DFT results

When unstrained TaCo2Al (Fm-3m) is measured, the ordered moment is 0.75 μB (for Co). With GGA-PBEsol, we obtain for TaCo2Al (P4/mmm) (on the lattice of TaRu2Al) an average DOS within approximately ±0.2 eV of the Fermi level of 0.577 states/eV per atom, an average v_F of 2.718 10⁵ m/s, a spin polarisation near the Fermi level of 36.55 %, a highest spin moment of any atom of 1.020 μ_B, a direction-averaged Drude plasma frequency of 3.508 eV and an unscreened plasma energy in the basal plane of 3.565 eV.
Measurements on unstrained BN (zinc blende (cubic), F-43m) find a highest zone-centre phonon of 1056 cm⁻¹ (Raman scattering). Calculations on BN (F-43m) (ε_biax = -4.5% in the (001) plane, all other strains zero) with SevenNet-0+D3(BJ) (machine-learned potential) (remark: without LO-TO splitting) yield a highest phonon wavenumber at q = 0 (without LO–TO splitting) of 905 cm-1.
Measurements on unstrained Zr2N2S (P-3m1) find a volume of 14.43 Å³/atom (diffraction). With GGA-PBEsol, we obtain for alpha-Zr2N2S (+3% (0001) biaxial strain) a cell volume per atom of 14.7 Å³ per atom.
Calculations on shandite-type Ni3Sn2S2 (R-3m) with GGA-PBE yield an E_f of -0.39 eV atom⁻¹.
In experiments on Ca (Fm-3m) at ambient pressure, the C11 is 27.8 GPa (inelastic neutron scattering), the C12 is 16 GPa (single crystal) and the Poisson's ratio is 0.31 (polycrystal, 295 K). In experiments on Ca (fcc, Fm-3m) at ambient pressure, the shear modulus is 7.4 GPa, the Young's modulus is 19.6 GPa (300 K, annealed) and the C44 is 16.3 GPa (single crystal, 295 K). With PET-OMAD-S (machine-learned potential), we obtain for fcc Ca (Fm-3m) (at 6 GPa) an isotropic shear modulus μ (Hill approximation) of 12.16 GPa, a Young's modulus (Voigt–Reuss–Hill average) of 32.64 GPa, an elastic stiffness c11 of 40.50 GPa, an elastic stiffness c12 of 31.30 GPa, an elastic stiffness c44 of 22.77 GPa and a Hill-averaged Poisson ratio of 0.342.
With PET-OMat-S (machine-learned potential), we obtain for VNbC2 (vanadium niobium carbide) (P-6m2) (remark: without LO-TO splitting) a highest phonon wavenumber at q = 0 (without LO–TO splitting) of 708 cm-1.
Calculations on intermetallic Sr3Ca (Pm-3m) with GGA-PBE yield a cell volume per atom of 51.7 Å³ per atom.
When unstrained BaF2 (Fm-3m) is measured, the band gap is 10.6 eV (probably a direct gap, at 298 K, by two-photon absorption). With GGA-PBEsol, we obtain for cubic BaF2 (Fm-3m) (+3% uniaxial strain parallel to [110]) a computed bandgap energy of 6.66 eV.
With MS2, we obtain for TiBr2 (titanium bromide) (Fm-3m) a highest spin moment of any atom of 1.485 μ_B.
Calculations on MgNi2Sn (Fm-3m) with r²SCAN yield an E_f of -0.25 eV atom⁻¹.
With GGA-PBEsol, we obtain for IrCu2Al3 (P4/mmm) a theoretical density of 8.470 g cm⁻³, an average distance from each atom to its closest neighbor of 2.566 Å, a lattice parameter a of 3.011 Å, a cell parameter along the c axis of 8.656 Å and a ⟨d_NN⟩ (Ir site, 8-fold coordination) of 2.591 Å.
Calculations on WC-type TaAs with GGA-PBEsol yield an E_f of -0.61 eV atom⁻¹.
Calculations on delafossite ScCuO2 (R-3m) with GGA-PBEsol yield a softest optical mode frequency at q = 0 (negative if unstable) of 134.7 cm-1 and a κ_L (⊥ c, 300 K) of 15.38 W/mK.
With LDA, we obtain for intermetallic NaSn (P4/mmm) (fixed NaBi cell) (remark: doubtful: the k-mesh, or the interpolation on it, may be too coarse) an average DOS within approximately ±0.2 eV of the Fermi level of 0.488 states/eV per atom.
With PBEsol+D3, we obtain for GaAlP2 (gallium aluminum phosphide) (P3m1) an electron effective mass m* of 0.27 m0.
Measurements on CdTe (P63mc) find a band gap of 1.47 eV (film, UV-Vis absorption). With revPBE+D3(BJ), we obtain for wurtzite CdTe (P6_3mc) a computed bandgap energy of 0.87 eV.